Q: What does r2SCAN give for ZnAu2Ba2 [#12] (+1.6% biaxial strain in (001), no Poisson relaxation)?
A: The computed band gap is 0.00 eV.

Q: What does HSE06 give for PdCaCl4 [#140]?
A: The computed band gap is 2.41 eV.

Q: What does r2SCAN give for PbSiO3 [#38]?
A: The computed band gap is 1.81 eV.

Task: estimate the HSE06 result for CsSiH [P21/m].
Answer: computed band gap 0.93 eV

Task: estimate the PBEsol+DMFT result for Co4Mn3Ge [#63].
Answer: computed band gap 0.00 eV

Q: What does HSE06 give for Ca2P2O7 [#12]?
A: The computed band gap is 7.18 eV.
Experiment gives Ca2P2O7 (phase not stated) an optical gap of 8.3 eV.

Task: estimate the mBEEF result for TiSn2SSe5 [#156].
Answer: computed band gap 0.61 eV

Task: estimate the PBEsol result for ordered Hf0.25Zr0.75O2 [#166].
Answer: computed band gap 3.37 eV

Q: What does PBEsol give for ordered Mg0.75Cd0.25F2 [#65] (+3% biaxial strain in (100), no Poisson relaxation)?
A: The computed band gap is 4.66 eV.

Q: What does HSE06 give for SnMgSi2O6 [#148]?
A: The computed band gap is 3.58 eV.

Task: estimate the HSE06 result for LaScO3 [Imma].
Answer: computed band gap 5.59 eV
In the lab, LaScO3 (Pnma) shows a band gap of 6.0 eV (onset of optical conductivity).

Q: What does HSE06+D3(BJ) give for Bi2OTe2 [#129] (at 2 gigapascals)?
A: The computed band gap is 0.93 eV.

Q: What does r²SCAN+D3(BJ) give for ordered Sc2Se1.5Te1.5 [#166] (biaxial ε∥ = -1.5%, (0001) plane)?
A: The computed band gap is 0.39 eV.

Q: What does rev-vdW-DF2 give for FeAl [Pm-3m]?
A: The computed band gap is 0.00 eV.
As measured, it has a band gap of 0 eV (metallic, no gap).

Q: What does r2SCAN give for BaMoSbO6 [P-31c]?
A: The computed band gap is 0.00 eV.

Task: estimate the OFR2 result for ordered Zr0.5Ti1.5B [#8].
Answer: computed band gap 0.00 eV

Task: estimate the HSE06 result for Ni2PdPtFe6 [#99] (biaxial ε∥ = -3%, (001) plane).
Answer: computed band gap 0.00 eV

Q: What does HSE06+D3(BJ) give for C32H16O6 [P21/c] (at 1 GPa)?
A: The computed band gap is 1.52 eV.

Q: What does LDA give for Ag3AsO4 [#161] (remark: doubtful: the gap is so narrow that the bands may be crossed or inverted)?
A: The computed band gap is 0.04 eV.
As measured, Ag3AsO4 (P-43n) has a band gap of 1.55 eV (powder, diffuse reflectance).

Task: estimate the PBEsol result for NpF3 [P63/mmc] (remark: doubtful).
Answer: computed band gap 0.00 eV

Q: What does HSE06 give for ordered Cd0.5Zn0.5Pd [#225]?
A: The computed band gap is 0.00 eV.

Task: estimate the LDA result for Nb2O5 [#2] (at 16 gigapascals).
Answer: computed band gap 2.15 eV
Experiment gives Nb2O5 (phase not stated) at ambient pressure a band gap of 3.49 eV (approximate).

Task: estimate the r²SCAN+D3(BJ) result for V2Se3 [C2/m] (-0.8% uniaxial strain along [010]).
Answer: computed band gap 0.00 eV

Task: estimate the B1WC result for HgS [#160].
Answer: computed band gap 0.24 eV
As measured, HgS (P3221) has a band gap of 2.0 eV.

Q: What does HSE06 give for Cd2Na2RbCsO4 [#5] (biaxial ε∥ = -1.2%, (001) plane)?
A: The computed band gap is 2.67 eV.

Q: What does r2SCAN give for Al2NiIr2Ti3Si [#38]?
A: The computed band gap is 0.00 eV.

Task: estimate the HSE06 result for Co2Ru3 [#139] (uniaxial [001] strain of +1.2%).
Answer: computed band gap 0.00 eV

Task: estimate the r²SCAN+D3(BJ) result for C10H10Au2Cl2N2O2 [#2].
Answer: computed band gap 2.26 eV

Q: What does revTPSS give for Nb4Mo3Ru [Pmmm]?
A: The computed band gap is 0.00 eV.

Task: estimate the HSE06+D3 result for CIN [#160] (at 4 gigapascals).
Answer: computed band gap 5.15 eV

Q: What does HSE12s give for Au5NiAs [P4/mmm]?
A: The computed band gap is 0.00 eV.

Q: What does HSE06 give for Ni3Co3Ru2Ta2Ti2 [#1]?
A: The computed band gap is 0.00 eV.